Calculated properties

formula  space group  theory  atomic volume [Å³ per atom]  expt.
trigonal BeHSbSr  P3m1, No. 156  r²SCAN  19.2  -
orthorhombic Ag2K2SnTe4  Ibam, No. 72  r²SCAN  34.5  -
double perovskite Bi2CrFeO6  -  r²SCAN  12.2  -
monoclinic Cs2O5PdTe  Pm, No. 6  GGA-PBE  24.8  -
KPbP  R3m  r2SCAN+rVV10  30.8  -
CeAuSn  F-43m  r²SCAN  27.4  CeAuSn (P63mc): volume = 24.89 Å³/atom (diffraction)
chalcopyrite InLiSe2  I-42d, No. 122  r2SCAN+rVV10  25.8  -
tetragonal Co2O4V  I4_1/amd, No. 141  r2SCAN+U+rVV10  10.4  -